Computed values

Formula, Symmetry, Case, Functional, Remark, Result, measured
Sn2GeCSi8, Cm, -, PBEsol, -, average DOS within approximately ±0.4 eV of the Fermi level 0.105 states/eV per atom; ΔE_mix vs. Cm SnGeSi4 and Cm SnCSi4 28.04 meV/atom, -
WMoCuAl5, P4/mmm, "neutral Cu_{Mo}, supercell of 32 atoms", r2SCAN, -, average DOS within approximately ±0.4 eV of the Fermi level 0.226 states/eV per atom, -
ZrNi2, Fd-3m, "Y_{Zr}, sublattice concentration 1/8", PBE, -, average DOS within approximately ±0.4 eV of the Fermi level 1.013 states/eV per atom, -
HfMoWTiO8, Pmmm, -, PBEsol, -, average DOS within approximately ±0.4 eV of the Fermi level 0.516 states/eV per atom; spin polarization ratio near the Fermi energy 28.03 %; maximum local spin moment 1.232 μ_B, -
TiTaMo2Si8, C222, "neutral V_{Mo}, supercell of 24 atoms", AM05, -, average DOS within approximately ±0.4 eV of the Fermi level 0.336 states/eV per atom, -
NbSSe, P-6m2, "neutral S_{Se}, supercell of 24 atoms", LDA, doubtful, average DOS within approximately ±0.4 eV of the Fermi level 0.701 states/eV per atom, -
Ag5CuSn2, P21/m, "Bi_{Sn} (next to 11 Ag and 1 Cu), Bi doping level: 25%", BLYP, -, average DOS within approximately ±0.4 eV of the Fermi level 0.255 states/eV per atom, -
fluorite-type TiH2, -, "Nb_{Ti}, sublattice concentration 1/8", r2SCAN, "doubtful: the average over energy may be far from the value at the Fermi level itself, and can even change the other way", average DOS within approximately ±0.4 eV of the Fermi level 0.444 states/eV per atom, -
In6N5P, P3m1, "Sn_{In} (site 6 of 6), Sn doping level: 16.7%", PBEsol, -, average DOS within approximately ±0.4 eV of the Fermi level 0.160 states/eV per atom, -
Ti6AlSiC4, P-6m2, "O substituting for C (site 1 of 2), 1 in 16", r2SCAN, -, average DOS within approximately ±0.4 eV of the Fermi level 0.323 states/eV per atom, -
NbWAl6, Cmmm, "Zn_{Al} (site 1 of 3), sublattice concentration 1/24", PBE+rVV10L, -, average DOS within approximately ±0.4 eV of the Fermi level 0.274 states/eV per atom, -
NaLiSc2Te4, P4/mmm, "neutral Te vacancy (next to 2 Li and 4 Sc), 32-atom cell", RPBE, -, average DOS within approximately ±0.4 eV of the Fermi level 0.214 states/eV per atom, -
Ag3Cd, P63/mmc, "neutral Ag_{Cd}, supercell of 24 atoms", LDA, doubtful, average DOS within approximately ±0.4 eV of the Fermi level 0.327 states/eV per atom, -
Sc4Ir7Si6, Im-3m, "Al_{Si}, sublattice concentration 1/12", PBE, -, average DOS within approximately ±0.4 eV of the Fermi level 0.449 states/eV per atom, -
Ge, P63/mmc, -, r2SCAN, doubtful, average DOS within approximately ±0.4 eV of the Fermi level 0.440 states/eV per atom, -
Ti3NbN4, Cmmm, "C_{N} (next to 1 Nb and 5 Ti), C doping level: 25%", LDA, -, average DOS within approximately ±0.4 eV of the Fermi level 0.370 states/eV per atom, -
1T-TaS2, P-3m1, "Bi substituting for Ta, 11.1% Bi", PBE+D3(BJ), "doubtful: the cells may differ in a second way, such as a distortion that only some of them made, so their differences needn't come from the stated change", average DOS within approximately ±0.4 eV of the Fermi level 0.314 states/eV per atom, -
ThAl2, P6/mmm, -, r2SCAN, -, average DOS within approximately ±0.4 eV of the Fermi level 0.296 states/eV per atom, -
Ga4As3N, P-43m, -, r2SCAN, doubtful, average DOS within approximately ±0.4 eV of the Fermi level 0.066 states/eV per atom, -
TaNb2CN2, P3m1, "Pb_{Nb} (next to 3 C and 3 N), sublattice concentration 1/8", revTPSS, -, average DOS within approximately ±0.4 eV of the Fermi level 0.364 states/eV per atom, -
HfTa4Nb2C7, R3m, "P substituting for C (site 2 of 7), 14.3% P", optB88-vdW, -, average DOS within approximately ±0.4 eV of the Fermi level 0.377 states/eV per atom, -
Au, Fm-3m, -, PBEsol, -, average DOS within approximately ±0.4 eV of the Fermi level 0.321 states/eV per atom; polycrystalline shear modulus in the Voigt-Reuss-Hill approximation 23.64 GPa; E_Hill 67.86 GPa; single-crystal elastic constant C11 191.8 GPa; single-crystal elastic constant C12 165.4 GPa; single-crystal elastic constant C44 34.90 GPa, "shear modulus 28.2 GPa (polycrystal), Young's modulus 78 GPa (isotropic), C11 186 GPa (fcc, single crystal, 298 K), C12 163 GPa (single crystal, 300 K), C44 42 GPa (cubic, single crystal, 296.5 K)"
HfTi2N3, P-3m1, "neutral Ti-on-Hf antisite, 24-atom cell", TPSS, -, average DOS within approximately ±0.4 eV of the Fermi level 0.391 states/eV per atom, -
tetragonal WSi2, I4/mmm, under -0.5% of biaxial strain in the (001) plane, PBEsol, -, average DOS within approximately ±0.4 eV of the Fermi level 0.131 states/eV per atom, -
GeSi2C2Sn, P3m1, "neutral V_{Ge}, supercell of 24 atoms", r2SCAN, -, average DOS within approximately ±0.4 eV of the Fermi level 0.178 states/eV per atom, -
Si3CGe2, I-4m2, "Sb_{Ge}, Sb doping level: 25%", PBEsol, -, average DOS within approximately ±0.4 eV of the Fermi level 0.214 states/eV per atom, -
Al3N2P, P3m1, "Zn_{Al} (site 3 of 6), sublattice concentration 1/18", PBE, -, average DOS within approximately ±0.4 eV of the Fermi level 0.069 states/eV per atom, -
Sn3Si5, P1, "Sb_{Si} (site 4 of 5), sublattice concentration 1/20", PBEsol, -, average DOS within approximately ±0.4 eV of the Fermi level 0.211 states/eV per atom, -
Ba2TiNbO6, P4/mmm, -, PBE, -, average DOS within approximately ±0.4 eV of the Fermi level 0.214 states/eV per atom, -
NiAs-type TiAs, P63/mmc, -, PBEsol, -, average DOS within approximately ±0.4 eV of the Fermi level 0.739 states/eV per atom, -
Th8Cd3Cu, P422, "Ga substituting for Cd (site 3 of 3), 1 in 6", PBEsol, -, average DOS within approximately ±0.4 eV of the Fermi level 1.176 states/eV per atom, -
TaWN2, Pmm2, "Ru substituting for Ta (site 2 of 2), 1 in 6", AM05, -, average DOS within approximately ±0.4 eV of the Fermi level 0.367 states/eV per atom, -